Computed values

1. lead titanium fluoride (PbTiF6) [Fm-3m], under uniaxial strain of +3% in the [001] direction: GGA-PBEsol ⟨ε∞⟩ 2.491, mean long-wavelength refractive index 1.578, lowest zone-centre optic mode frequency (negative when imaginary) -31.53 1/cm
2. TiCoCuIn [F-43m]: AM05 V/N 14.0 A^3/atom
3. NaAgS [P63/mmc]: GGA-PBEsol C44 13.21 GPa, Poisson's ratio from the Hill-averaged bulk and shear moduli 0.349, longitudinal acoustic velocity (polycrystalline average) 3.628 km s⁻¹, aggregate shear-wave velocity VS 1.747 km s⁻¹, Debye temperature derived from elastic moduli 215.5 K
4. ordered CdSe0.8Te0.2 [C2/m]: r²SCAN D_calc 6.942 g/cm^3, average nearest-neighbor distance ⟨dNN⟩ 2.794 Å, lattice constant a 13.57 Å, b lattice parameter 4.066 Å, cell length c 10.03 Å, lattice angle β of the conventional cell 119.6 deg
5. 2H-AgAlO2, biaxial ε∥ = +0.75%, (11-20) plane: HSE calculated Eg 2.79 eV; vs observed: unstrained AgAlO2 (orthorhombic β, Pna21): band gap 2.95 eV
6. β-Si3N4 [P63/m], +1.5% biaxial strain in the (0001) plane, other dimensions held: TM calculated lowest direct bandgap 4.637 eV; vs observed: unstrained Si3N4 (cubic spinel, Fd-3m): band gap 4.8 eV (powder, soft X-ray absorption and emission spectroscopy)
7. titanium manganese rhodium silicide (TiMnRhSi) [F-43m]: PET-OMat-S (machine-learned potential) polycrystalline shear modulus in the Voigt-Reuss-Hill approximation 118.1 GPa, Young's modulus E in the Hill approximation 297.2 GPa, C11 382.4 GPa, C12 115.7 GPa, C44 109.0 GPa, Poisson's ratio from the Hill-averaged bulk and shear moduli 0.258
8. AlBGa2N4 [P-42m]: r²SCAN aggregate shear-wave velocity VS 5.476 km s⁻¹, Debye temperature derived from elastic moduli 849.6 K
9. intermetallic CaGa3Al [I4mm]: WC DOS near EF (about ±0.2 eV) 0.202 states/eV per atom
10. lithium ruthenium silicide (LiRu2Si) [Fm-3m], using the LiCo2Si cell parameters: HSE DOS near EF (about ±0.2 eV) 0.602 states/eV per atom, mean Fermi velocity ⟨vF⟩ 7.770 10⁵ m/s
11. B2CdO4 [Cccm]: HSE conduction-band effective mass 0.53 m0
12. tantalum titanium tungsten silicide (TaTiWSi6) [Fmm2]: PET-MAD-S 1.6 (machine-learned potential) polycrystalline shear modulus in the Voigt-Reuss-Hill approximation 132.5 GPa, Young's modulus E in the Hill approximation 311.3 GPa, Poisson's ratio from the Hill-averaged bulk and shear moduli 0.174, longitudinal acoustic velocity (polycrystalline average) 6.587 km s⁻¹, aggregate shear-wave velocity VS 4.136 km s⁻¹, Debye temperature derived from elastic moduli 564.7 K
13. potassium lutetium telluride (KLuTe2) [R-3m]: GGA-PBEsol bulk modulus B0 31 GPa
14. BeCd4Se3Te2 [Imm2]: HSE lowest zone-centre optic mode frequency (negative when imaginary) 30.73 1/cm
15. ordered TaNbVAs0.5P2.5 [Cm]: vdW-DF3-opt2 DOS near EF (about ±0.4 eV) 0.337 states/eV per atom
16. intermetallic LaYBi2 [R-3m]: r²SCAN ΔEf -1.22 eV per atom
17. alpha-IrV [Cmmm], under uniaxial strain of -0.5% in the [100] direction: HSE lowest zone-centre optic mode frequency (negative when imaginary) 130.2 1/cm
18. barium aluminum gallium oxide (BaAlGaO4) [P1]: SevenNet-0 (machine-learned potential) Debye temperature derived from elastic moduli 365.4 K
19. CrMg2O8S [Amm2]: HSE (remark: doubtful: it includes the strain energy of another functional's geometry) ΔE_mix vs. Cmcm MgCrO4 and Cmcm MgSO4 9.470 meV atom⁻¹
20. chalcopyrite CuInSe2 [I-42d], at 4 GPa: GGA-PBEsol lowest zone-centre optic mode frequency (negative when imaginary) 47.15 1/cm, direction-averaged lattice contribution to the thermal conductivity at 300 K 6.460 W/(m·K), basal-plane (⊥ c) lattice thermal conductivity at T = 300 K 6.520 W/(m·K), c-axis lattice thermal conductivity at 300 K 6.340 W/(m·K), isotropic average of the lattice thermal conductivity tensor at 300 K in the absence of isotopic disorder 6.536 W/(m·K); vs observed: CuInSe2 (I-42d) at ambient pressure: thermal conductivity 5 W/(m K) (polycrystal, 295 K, less the electrons' part, laser flash), thermal conductivity 3.7 W/(m K) (298 K); CuInSe2 (chalcopyrite, I-42d) at ambient pressure: thermal conductivity 0.086 W/(cm K)
21. ordered Ga0.75Al0.25Sb [Amm2]: HSE calculated lowest direct bandgap 0.882 eV
22. Mg2SnHg3Se3Te3 [Cm]: HSE lowest zone-centre optic mode frequency (negative when imaginary) 29.13 1/cm
23. Ca2ZnGa [Fm-3m], on the lattice of Ca2AuGa: GGA-PBEsol ρ(300 K) 26.2 micro-ohm cm
24. fcc Al, [111] axis strained by -3.6%, remaining dimensions unchanged: HSE (remark: doubtful) strain energy Es 10.34 meV atom⁻¹